* LuNiBC [#129]: DFT-r2SCAN formation energy -0.68 eV atom⁻¹
* B$_{2}$NP [#156]: DFT-r2SCAN electron band mass 0.41 m0
* ordered AlP$_{0.5}$Sb$_{0.5}$ [#115], uniaxial strain ∥ [001]: +0.75%: LAK mean atomic volume 25.4 Å3/atom
* B1 KCl: DFT-PBEsol lattice parameter a 6.247 angstrom, crystal density 2.031 g cm⁻³, mean nearest-neighbour (NN) spacing 3.124 angstrom, minimum distance from K to its nearest neighbors 3.124 angstrom, longest K–neighbour distance in the first coordination sphere 3.124 angstrom; vs measured: a = 6.293 Å (sylvite, rock salt, 298 K, X-ray diffraction), density 1.98 g/cm³ (cubic, 298 K)
* MAX-phase Ti$_{2}$GaC: DFT-PBEsol crystal density 5.524 g cm⁻³, mean nearest-neighbour (NN) spacing 2.271 angstrom, lattice parameter a 3.045 angstrom, unit-cell parameter c 13.29 angstrom, average Ga-site bond length (12 nearest neighbors) 2.925 angstrom; vs measured: a = 3.07, c = 13.52 Å (MAX phase)
* Ag$_{2}$BC$_{2}$ [#139], same cell size and shape as Sc$_{2}$BC$_{2}$: DFT-PBEsol out-of-plane (c-axis) ρλ product 12.00 10⁻¹⁶ Ω m²
* Cr3Si-type Mo$_{3}$Si: DFT-PBEsol formation energy -0.37 eV atom⁻¹; vs measured: formation enthalpy -116.4 kJ/mol (298 K, Knudsen effusion)
* Ruddlesden-Popper Ba$_{2}$SnO$_{4}$, at 1.5 GPa: DFT-PBEsol (remark: without LO-TO splitting) highest phonon wavenumber at q = 0 (without LO–TO splitting) 623 1/cm
* Nb$_{2}$ZrCN$_{2}$ [#156]: WC (remark: doubtful: it includes the strain energy of another functional's geometry) formation energy -1.20 eV atom⁻¹
* B2 RuAl [Pm-3m], at 10 GPa: WC mean atomic volume 12.8 Å3/atom; vs measured: RuAl (Pm-3m) at ambient pressure: volume 13.39 Å³/atom (diffraction)
* zinc-blende GaAs: LDA (VWN) (remark: doubtful: the gap is so narrow that the bands may be crossed or inverted) calculated bandgap 0.14 eV; vs measured: band gap 1.43 eV (zincblende)
* MgPt [#187]: DFT-PBEsol (remark: without LO-TO splitting) highest phonon wavenumber at q = 0 (without LO–TO splitting) 306 1/cm